Calculated properties

We ran PBE on Co1 Fe1 Ni1 [Imm2, no. 44] (+1% equibiaxial strain in (001)) and found that its a is 2.499 Å, its b lattice parameter is 3.613 Å, its unit-cell parameter c is 7.524 Å, its crystallographic density Dx is 8.483 g/cc, its mean nearest-neighbour (NN) spacing is 2.496 Å and its min. Fe–1NN distance is 2.495 Å.

When Cs2MnSn3O9 [P63/mmc] is calculated with PBE+U, the a is 7.279 Å and the unit-cell parameter c is 10.35 Å.

When hexagonal WN [P-6m2, no. 187] (+1% equibiaxial strain in (0001)) is calculated with LDA, the a is 2.855 Å, the unit-cell parameter c is 2.837 Å, the crystallographic density Dx is 16.40 g/cc, the mean nearest-neighbour (NN) spacing is 2.175 Å, the min. N–1NN distance is 2.175 Å and the longest center-to-vertex distance in the N coordination polyhedron is 2.175 Å. When WN (hexagonal, WC type (Bh), P-6m2) is measured, a = 2.893, c = 2.826 Å (possibly oxygen-containing). When unstrained WN (hexagonal, P-6m2) is measured, the density is 15940 kg/m³.

We ran PBEsol on N4 Nb3 Ru1 [P3m1, no. 156] (-0.75% equibiaxial strain in (0001)) and found that its a is 3.082 Å, its unit-cell parameter c is 10.13 Å, its crystallographic density Dx is 8.683 g/cc, its mean nearest-neighbour (NN) spacing is 2.124 Å, its min. Nb–1NN distance is 2.139 Å and its longest center-to-vertex distance in the Nb coordination polyhedron is 2.296 Å.

We ran PBE+D3(BJ) on In4 S1 Se1 Te2 [P3m1, no. 156] ([11-20] axis strained uniaxially by -1%) and found that its a is 4.142 Å, its unit-cell parameter c is 16.78 Å, its crystallographic density Dx is 5.534 g/cc, its mean nearest-neighbour (NN) spacing is 2.711 Å, its min. Te–1NN distance is 2.806 Å and its longest center-to-vertex distance in the Te coordination polyhedron is 2.812 Å.

We ran PBEsol on LaBi2 [Cmce] (-2% biaxial strain in the (010) plane) and found that its a is 6.421 Å, its b lattice parameter is 6.519 Å, its unit-cell parameter c is 17.69 Å, its crystallographic density Dx is 9.988 g/cc, its mean nearest-neighbour (NN) spacing is 3.186 Å and its min. La–1NN distance is 3.262 Å.

We ran PBEsol on Al1 O4 Ta1 [P-4m2, no. 115] (at 3 GPa) and found that its a is 3.374 Å, its unit-cell parameter c is 5.069 Å, its crystallographic density Dx is 7.823 g/cc, its mean nearest-neighbour (NN) spacing is 1.906 Å, its min. O–1NN distance is 1.905 Å and its longest center-to-vertex distance in the O coordination polyhedron is 1.908 Å. As measured, Al1 O4 Ta1 (alumotantite, Pbcn) at ambient pressure has a density of 7.47 g/cm³.

When S2 Se1 Sn3 [Immm, no. 71] (-2% equibiaxial strain in (100)) is calculated with PBEsol, the a is 4.170 Å, the b lattice parameter is 5.698 Å, the unit-cell parameter c is 12.06 Å, the crystallographic density Dx is 5.788 g/cc, the mean nearest-neighbour (NN) spacing is 2.850 Å and the min. S–1NN distance is 2.851 Å.

When Mg1 O2 Zn1 [R3m, no. 160] is calculated with PBE, the a is 3.270 Å, the unit-cell parameter c is 15.91 Å, the crystallographic density Dx is 4.114 g/cc and the mean nearest-neighbour (NN) spacing is 1.991 Å.

We ran r2SCAN on Ti2Te3 [P-31c] (+1.6% uniaxial strain along [0001]) and found that its a is 6.767 Å, its unit-cell parameter c is 12.88 Å, its crystallographic density Dx is 6.223 g/cc, its mean nearest-neighbour (NN) spacing is 2.780 Å, its min. Ti–1NN distance is 2.778 Å and its longest center-to-vertex distance in the Ti coordination polyhedron is 3.091 Å.

When Ge1 Si1 [Pmna, no. 53] is calculated with PBE, the a is 3.971 Å, the b lattice parameter is 7.949 Å, the unit-cell parameter c is 5.598 Å, the crystallographic density Dx is 3.786 g/cc, the mean nearest-neighbour (NN) spacing is 2.404 Å and the min. Ge–1NN distance is 2.432 Å.

When K1 O12 P3 Sn4 [R3c, no. 161] (-1.2% equibiaxial strain in (0001)) is calculated with PBE, the a is 9.973 Å, the unit-cell parameter c is 25.37 Å, the crystallographic density Dx is 3.642 g/cc, the mean nearest-neighbour (NN) spacing is 1.736 Å, the min. O–1NN distance is 1.550 Å and the longest center-to-vertex distance in the O coordination polyhedron is 1.559 Å. Experiment gives unstrained K1 O12 P3 Sn4 (R3c) a density of 3.999 g/cm³ (X-ray density, X-ray diffraction). Experiment gives unstrained K1 O12 P3 Sn4 (R3c) a = 9.734, c = 24.475 Å (293 K, diffraction).

When Al2 As1 Ga4 P5 [Pmm2, no. 25] ([010] axis strained uniaxially by -0.5%) is calculated with PBEsol, the a is 3.880 Å, the b lattice parameter is 3.860 Å, the unit-cell parameter c is 16.48 Å, the crystallographic density Dx is 3.785 g/cc, the mean nearest-neighbour (NN) spacing is 2.367 Å and the min. Ga–1NN distance is 2.358 Å.

When Hf1 O8 Ti1 Zr2 [C222, no. 21] ([100] axis strained uniaxially by -1%) is calculated with r2SCAN, the a is 5.519 Å, the b lattice parameter is 10.45 Å, the unit-cell parameter c is 5.609 Å, the crystallographic density Dx is 5.512 g/cc, the mean nearest-neighbour (NN) spacing is 2.009 Å and the min. Hf–1NN distance is 2.067 Å.

When L12 Ni3Mn [Pm-3m] (+1% biaxial strain in the (111) plane) is calculated with PBEsol, the a is 3.522 Å, the crystallographic density Dx is 8.783 g/cc, the mean nearest-neighbour (NN) spacing is 2.478 Å, the min. Ni–1NN distance is 2.478 Å, the longest center-to-vertex distance in the Ni coordination polyhedron is 2.503 Å and the out-of-plane strain ε⊥ for the (111) orientation is -0.517 %. When unstrained Ni3Mn (Pm-3m) is measured, a = 3.59 Å (295 K).

We ran PBE on Ge3 S2 Se2 Sn1 [Imm2, no. 44] and found that its a is 5.692 Å, its b lattice parameter is 5.738 Å, its unit-cell parameter c is 11.79 Å, its crystallographic density Dx is 4.819 g/cc, its mean nearest-neighbour (NN) spacing is 2.564 Å and its min. S–1NN distance is 2.412 Å.

We ran PBE on Al1 In3 O6 [R3, no. 146] and found that its a is 5.392 Å, its unit-cell parameter c is 14.26 Å, its crystallographic density Dx is 6.485 g/cc and its mean nearest-neighbour (NN) spacing is 2.017 Å.

We ran PBEsol on Cr1 N5 Ti2 Zr2 [Immm, no. 71] ([100] axis strained uniaxially by +3%) and found that its a is 3.170 Å, its b lattice parameter is 4.347 Å, its unit-cell parameter c is 15.20 Å, its crystallographic density Dx is 6.346 g/cc, its mean nearest-neighbour (NN) spacing is 2.148 Å and its min. Cr–1NN distance is 2.170 Å.

When PdAu2In3 [Cmmm] (-2% biaxial strain in the (100) plane) is calculated with r2SCAN, the a is 9.705 Å, the b lattice parameter is 14.20 Å, the unit-cell parameter c is 3.714 Å, the crystallographic density Dx is 10.97 g/cc, the mean nearest-neighbour (NN) spacing is 2.753 Å and the min. In–1NN distance is 2.696 Å.

When F5 Li1 Na4 [I4/mmm, no. 139] is calculated with PBE, the a is 3.273 Å, the unit-cell parameter c is 22.82 Å, the crystallographic density Dx is 2.635 g/cc and the mean nearest-neighbour (NN) spacing is 2.213 Å.

When Co6HfZr2Si6 [C2/m] (-1.5% uniaxial strain along [100]) is calculated with PBE, the a is 10.19 Å, the b lattice parameter is 3.755 Å, the unit-cell parameter c is 11.24 Å, the crystallographic density Dx is 7.301 g/cc, the mean nearest-neighbour (NN) spacing is 2.361 Å and the min. Si–1NN distance is 2.228 Å.

We ran PBEsol on S3 Se1 Te2 Zn6 [P3m1, no. 156] (+1.6% equibiaxial strain in (0001)) and found that its a is 4.050 Å, its unit-cell parameter c is 19.48 Å, its crystallographic density Dx is 4.935 g/cc, its mean nearest-neighbour (NN) spacing is 2.400 Å, its min. Se–1NN distance is 2.433 Å and its longest center-to-vertex distance in the Se coordination polyhedron is 2.470 Å.

When Fe3 Ge1 Zr2 [P6_3/mmc, no. 194] ([0001] axis strained uniaxially by +2%) is calculated with PBE, the a is 4.993 Å, the unit-cell parameter c is 8.355 Å, the crystallographic density Dx is 7.780 g/cc, the mean nearest-neighbour (NN) spacing is 2.611 Å, the min. Fe–1NN distance is 2.414 Å and the longest center-to-vertex distance in the Fe coordination polyhedron is 2.991 Å. In the lab, unstrained Fe3 Ge1 Zr2 (MgZn2 type, P63/mmc) shows a = 5.02, c = 8.169 Å.

We ran PBEsol on Al2 As1 Ga2 P3 [Amm2, no. 38] and found that its a is 3.898 Å, its b lattice parameter is 7.793 Å, its unit-cell parameter c is 11.01 Å, its crystallographic density Dx is 3.588 g/cc and its mean nearest-neighbour (NN) spacing is 2.373 Å.

We ran PBE on Al1 Co1 La2 O6 [P4/mmm, no. 123] (at 4 GPa) and found that its a is 5.356 Å, its unit-cell parameter c is 3.793 Å, its crystallographic density Dx is 7.017 g/cc, its mean nearest-neighbour (NN) spacing is 2.048 Å and its average Co-site bond length (6 nearest neighbors) is 1.899 Å.

When thiospinel CuIr2S4 [Fd-3m, no. 227] is calculated with PBE, the a is 9.929 Å, the crystallographic density Dx is 7.820 g/cc and the mean nearest-neighbour (NN) spacing is 2.348 Å. Experimentally, it has a = 9.847 Å (cuproiridsite) and a density of 7.84 g/cm³ (cuproiridisite).

We ran PBE on Mn1 S1 [P6_3/mmc, no. 194] (at 20 GPa) and found that its a is 3.155 Å, its unit-cell parameter c is 5.497 Å, its crystallographic density Dx is 6.095 g/cc, its mean nearest-neighbour (NN) spacing is 2.282 Å, its min. S–1NN distance is 2.282 Å and its longest center-to-vertex distance in the S coordination polyhedron is 2.282 Å. When Mn1 S1 (Fm-3m) at ambient pressure is measured, the density is 4 g/cm³ (green form).

When EuGa2B2O7 [Cmcm] is calculated with PBE+U, the a is 11.89 Å, the b lattice parameter is 8.439 Å and the unit-cell parameter c is 5.818 Å.

When WTiMo2Te8 [Pmm2] (-0.75% uniaxial strain along [100]) is calculated with rev-vdW-DF2, the a is 3.542 Å, the b lattice parameter is 13.86 Å, the unit-cell parameter c is 6.224 Å, the crystallographic density Dx is 7.848 g/cc, the mean nearest-neighbour (NN) spacing is 2.736 Å and the min. Ti–1NN distance is 2.744 Å.

When Ag5 C2 Fe5 [F-43m, no. 216] is calculated with PBE, the a is 10.84 Å.

We ran PBEsol on cubic CeO2 (+0.5% equibiaxial strain in (111)) and found that its a is 5.406 Å, its crystallographic density Dx is 7.237 g/cc, its mean nearest-neighbour (NN) spacing is 2.326 Å, its min. O–1NN distance is 2.326 Å, its longest center-to-vertex distance in the O coordination polyhedron is 2.346 Å and its out-of-plane strain ε⊥ for the (111) orientation is -0.554 %. Experiment gives unstrained CeO2 (Fm-3m) a density of 7132 kg/m³ (296 K). Experiment gives unstrained CeO2 (fluorite, Fm-3m) a = 5.41 Å (X-ray diffraction).

We ran PBE on Al1 Cd1 In1 O4 [R3m, no. 160] ([0001] axis strained uniaxially by -2%) and found that its a is 3.388 Å, its unit-cell parameter c is 26.72 Å, its crystallographic density Dx is 5.966 g/cc, its mean nearest-neighbour (NN) spacing is 2.006 Å, its min. Al–1NN distance is 1.837 Å and its longest center-to-vertex distance in the Al coordination polyhedron is 1.957 Å.